Calculated properties

At the PBEsol level, Ni3CoSi8 (Cmmm) shows an a of 7.568 Å, a unit-cell parameter b of 10.70 Å and a c-axis length of 3.789 Å. At the PBE level, NbTaK2O6 (Fm-3m) shows an a of 8.054 Å. At the PBEsol level, AlInCu2O4 (P-3m1) shows an a of 3.068 Å, a c-axis length of 11.51 Å, a density of 5.890 g/cc, an average nearest-neighbor distance ⟨dNN⟩ of 1.889 Å and a shortest interatomic contact of 1.830 Å. At the PBE level, Zn2MgTe3 (Pmm2) shows an a of 4.438 Å, a unit-cell parameter b of 13.35 Å and a c-axis length of 6.305 Å. At the PBE level, Ga_Zn (site 3 of 4) in Zn4S3Se (Pm) (6.25% Ga doping) shows an a of 6.405 Å, a unit-cell parameter b of 3.918 Å, a c-axis length of 6.800 Å, an average of the 4 shortest interatomic distances from the doping site of 2.521 Å and a relative variation of the volume per atom of 1.475 %. According to PBEsol, Al3Pt2 (P-3m1) has an a of 4.200 Å, a c-axis length of 5.184 Å, a density of 9.879 g/cc, an average nearest-neighbor distance ⟨dNN⟩ of 2.513 Å and a shortest interatomic contact of 2.499 Å. When Al3Pt2 (P-3m1) is measured, a = 4.209 Å (hexagonal). When Al3Pt2 (phase not stated) is measured, the density is 9.862 g/cm³ (phase stable below 1794 K, X-ray). At the PBEsol level, Ge_Al (site 1 of 2) in Al4Li9 (P-1) (substitution level 1/8) shows an a of 4.407 Å, a unit-cell parameter b of 5.307 Å, a c-axis length of 9.515 Å, an average of the 14 shortest interatomic distances from the doping site of 2.902 Å and a relative variation of the volume per atom of -1.676 %. According to PBE, ZnCdSe2 (P3m1) has an a of 4.203 Å, a c-axis length of 6.950 Å, a density of 5.243 g/cc, an average nearest-neighbor distance ⟨dNN⟩ of 2.535 Å and a shortest interatomic contact of 2.480 Å. According to PBEsol, P_As in InAs (I-4m2) (-3% biaxial strain in the (001) plane, 1/16 doping) has an a of 4.175 Å, a c-axis length of 6.262 Å, an average of the 4 shortest interatomic distances from the doping site of 2.545 Å and a relative variation of the volume per atom of -0.440 %. At the PBEsol level, Ru_Fe in Al5Cu4Fe (P4/mmm) (substitution level 1/4) shows an a of 2.947 Å, a c-axis length of 14.59 Å, an average of the 8 shortest interatomic distances from the doping site of 2.504 Å and a relative variation of the volume per atom of 0.867 %. At the PBEsol level, a (110) film of GaP (slab thickness of about 8 Å) shows an a of 3.845 Å, a unit-cell parameter b of 5.437 Å, an average nearest-neighbor distance ⟨dNN⟩ of 2.330 Å and a vertical height h between the lowest and highest atoms of 6.210 Å. According to PBEsol, InGa2AsSb2 (Cm) has an a of 14.34 Å, a unit-cell parameter b of 4.315 Å and a c-axis length of 12.18 Å. At the PBE level, Si substituting for Sb in InGaPSb (Pmm2) (1 in 8) shows an a of 4.160 Å, a unit-cell parameter b of 4.299 Å, a c-axis length of 6.167 Å, an average of the 4 shortest interatomic distances from the doping site of 2.516 Å and a relative variation of the volume per atom of -1.884 %. At the PBEsol level, ZnK4P2 (R-3m) shows an a of 5.577 Å, a c-axis length of 25.91 Å, a density of 2.025 g/cc, an average nearest-neighbor distance ⟨dNN⟩ of 2.809 Å and a shortest interatomic contact of 2.195 Å. As measured, ZnK4P2 (R-3m) has a = 5.664 Å (single crystal, single-crystal X-ray diffraction). At the PBE level, Nb_W in bcc W (substitution level 1/32) shows an a of 3.187 Å, an average of the 8 shortest interatomic distances from the doping site of 2.773 Å and a relative variation of the volume per atom of 0.322 %. At the PBEsol level, B_Ge (next to 2 Ge and 2 Si) in Ge5Si (Cm) (+1% biaxial strain in the (001) plane, 1/25 doping) shows an a of 6.780 Å, a unit-cell parameter b of 12.09 Å, a c-axis length of 4.036 Å, an average of the 4 shortest interatomic distances from the doping site of 2.119 Å and a relative variation of the volume per atom of -2.177 %. According to PBEsol, Ag2Al5 (R-3m) has an a of 2.872 Å, a c-axis length of 47.77 Å, a density of 5.118 g/cc, an average nearest-neighbor distance ⟨dNN⟩ of 2.779 Å and a shortest interatomic contact of 2.742 Å. According to PBE, Al2CoRh (P4/mmm) has an a of 4.146 Å and a c-axis length of 2.946 Å. At the rev-vdW-DF2 level, gray As (R-3m) shows an a of 3.823 Å, a c-axis length of 10.39 Å, a density of 5.676 g/cc, an average nearest-neighbor distance ⟨dNN⟩ of 2.558 Å and an average interlayer spacing of 3.463 Å. Measurements on As (R-3m) find a = 3.76, c = 10.548 Å (α (metallic, rhombohedral), 299 K) and a density of 5.73 g/cm³ (grey, trigonal, 298 K). According to PBEsol, GeSiO4 (I-4) (biaxially strained by -2% in the (001) plane) has an a of 4.874 Å and a c-axis length of 7.565 Å. According to PBEsol, O_N (site 2 of 2) in β-Sn3N4 (substitution level 1/16) has an a of 8.839 Å, a c-axis length of 3.459 Å, an average of the 3 shortest interatomic distances from the doping site of 2.091 Å and a relative variation of the volume per atom of 0.864 %. At the PBE level, Nb2C (P-3m1) shows an a of 3.132 Å and a c-axis length of 4.980 Å. Experimentally, it has a = 3.128, c = 4.974 Å (Mo2C type, pseudohexagonal). According to r²SCAN+D3(BJ), Ta_W (site 2 of 4) in W4S5SeTe2 (Cm) (12.5% Ta doping) has an a of 26.22 Å, a unit-cell parameter b of 3.296 Å, a c-axis length of 5.706 Å, an average of the 6 shortest interatomic distances from the doping site of 2.475 Å and a relative variation of the volume per atom of 0.412 %. At the PBE+D3(BJ) level, P_S (site 1 of 2) in Al4TeSeS2 (P3m1) (substitution level 1/8) shows an a of 3.733 Å, a c-axis length of 15.93 Å, an average of the 3 shortest interatomic distances from the doping site of 2.336 Å and a relative variation of the volume per atom of -0.911 %.